Simulation summary

PBEsol gives wurtzite cadmium(II) selenide a C33 of 83.80 GPa and a C44 of 13.04 GPa. Experimentally, it has a C33 of 83.6 GPa (hexagonal, single crystal, constant electric field) and a C44 of 13.17 GPa (single crystal, 298 K).
PBE gives Ga4NSb3 (Amm2, No. 38) (keeping the In4NSb3 lattice) a D(E) averaged from about 0.2 eV below to about 0.2 eV above E_F of 0.387 states/eV per atom.
PBE gives W3Mo5N8 (P-3m1, No. 164) (under biaxial strain of -3% in the (0001) plane) a calculated band gap of 0.00 eV.
WC gives η-AuSn4 (Ccce, No. 68) (+1.6% equibiaxial strain in (010), other strain components zero) a D(E) averaged from about 0.2 eV below to about 0.2 eV above E_F of 0.468 states/eV per atom.
r²SCAN gives LuMn4Cu3O12 (Im-3) a highest spin magnetic moment among all atomic sites of 3.320 Bohr magnetons.
PBEsol predicts that MoRuN2 (P3m1, No. 156) (under an applied pressure of 10 GPa) has a D(E) averaged from about 0.2 eV below to about 0.2 eV above E_F of 0.688 states/eV per atom.
B3LYP predicts that antiferrodistortive strontium titanium trioxide has a calculated band gap of 3.58 eV. Experimentally, it has a band gap of 3.22 eV (perovskite, single crystal, 8 K, photoluminescence).
PBE predicts that CoPd3GeSi3 (Pm) has a D(E) averaged from about 0.2 eV below to about 0.2 eV above E_F of 0.300 states/eV per atom.
r²SCAN gives Nb5N6 (P63/mcm, No. 193) a unit-cell parameter a of 5.209 Å, a c of 10.41 Å, a ρ of 7.450 g/cm^3, an average nearest-neighbor distance of 2.149 Å, a shortest Nb nearest-neighbour distance of 2.135 Å and a maximum first-shell Nb–neighbour separation r_max of 2.192 Å. In the lab, Nb5N6 (P63/mcm) shows a = 5.193, c = 10.38 Å (diffraction).
PBE gives HgCdSeTe (R3m, No. 160) a V/N of 33.8 Å3/atom.
PBE gives LiInIr4O8 (F-43m, No. 216) a ρ of 9.655 g/cm^3, an average nearest-neighbor distance of 2.094 Å, a unit-cell parameter a of 8.882 Å and a mean Li-site bond distance (CN = 4) of 2.164 Å.
PBEsol predicts that Co3Pt2Ni3 (Pm, No. 6) (uniaxial strain ε = +4.5% along [010]) has a unit-cell parameter a of 4.428 Å, a b of 2.697 Å, a c of 8.256 Å, a ρ of 12.77 g/cm^3, an average nearest-neighbor distance of 2.463 Å and a shortest Co nearest-neighbour distance of 2.407 Å.
PBEsol gives Sn2SeTe (R-3m, No. 166) a ΔH_f of -0.36 eV/atom.
r2SCAN+D3(BJ) gives ZrPtAs2Cl2 (P2/m) (at 4.5 GPa) a V/N of 20.1 Å3/atom.
LDA gives AlInO3 (P63/mmc, No. 194) (remark: without LO-TO splitting) a maximum zone-center phonon frequency (no LO-TO splitting) of 780 1/cm.
r²SCAN gives Ag2KVF6 (Fm-3m, No. 225) a total magnetic moment per atom of 0.18 μB per atom.